Simulation summary

1. NiCo$_2$S$_4$ in Fd$\bar{3}$m: DFT-r2SCAN density of states within about 0.4 eV of the Fermi level 0.526 states/eV per atom
2. LaIn$_3$(111) surface in Pm$\bar{3}$m, d$_{slab}$ = 10.9 Å: DFT-PBEsol surface energy 0.83 J/m2
3. CaIrO3-type MgGeO$_3$, neutral O-site vacancy ($\mathrm{V_{O}}$) (4-fold site), supercell size: 30 atoms: HSE06@PBE computed widest gap near the Fermi level 3.232 eV, computed gap between filled and empty levels 3.232 eV [experimental value: undoped MgGeO3 (Pbca): optical gap = 5.68 eV (polycrystal, 295 K, diffuse reflectance)]
4. NaAgLi$_2$H$_8$N$_4$ in C2: DFT-PBEsol volume 9.6 Å³/atom